Calculated properties

Calculations on In2GaAlS6 (P-6m2) with LDA yield a formation energy of -0.74 eV/atom. Calculations on AlBN2 (P-3m1) with revPBE+D3(BJ) (remark: doubtful: it relaxed to a cell whose proportions differ from the given one's by over 8%) yield an electron effective mass of 0.63 m_e. Calculations on ordered Zr0.2Ti0.8N (R-3m) with PET-OMAD-S (machine-learned potential) (remark: without LO-TO splitting) yield a highest zone-center phonon of 612 cm-1. Calculations on TiMo3Fe8 (P3m1) with PET-OMat-S (machine-learned potential) yield a shear modulus (Hill average) of 84.86 GPa, a Young's modulus (Hill average) of 217.2 GPa, an elastic constant C11 of 285.4 GPa, an elastic constant C12 of 94.67 GPa, an elastic constant C13 of 107.8 GPa and an elastic constant C33 of 288.8 GPa. With r²SCAN, we obtain for cubic CsPbBr3 (Pm-3m) a calculated band gap of 2.18 eV. With HSE06@PBE, we obtain for YNbO4 (P-4m2) a calculated band gap of 3.80 eV. Experimentally, YNbO4 (C2/c) has a band gap of 4.4 eV (transmittance). With GFN1-xTB (tight binding), we obtain for Ge5Si (Imm2) (+1% biaxial strain in the (001) plane, other dimensions held) a lowest optical phonon at the zone centre (negative if imaginary) of 67.47 cm⁻¹. With GGA-PBE, we obtain for KMnSe2 (C2/c) a density of states within about 0.2 eV of the Fermi level of 0.447 states/eV per atom and a largest spin moment on one atom of 3.392 μB. Calculations on ordered PbS0.5Se0.5 (R-3m) (shear strain of +1.5% between the [1-100] and [0001] directions) with GGA-PBE yield a lowest optical phonon at the zone centre (negative if imaginary) of 24.34 cm⁻¹. With GGA-PBE, we obtain for CaPtF6 (R-3) a static dielectric constant of 4.9. With PBE+U, we obtain for Sr3VRuO7 (I4mm) a largest spin moment on one atom of 0.970 μB. With GW (G0W0@PBE), we obtain for GaBO3 (R-3c) (at the lattice parameters of AlBO3) a calculated smallest direct gap of 7.799 eV.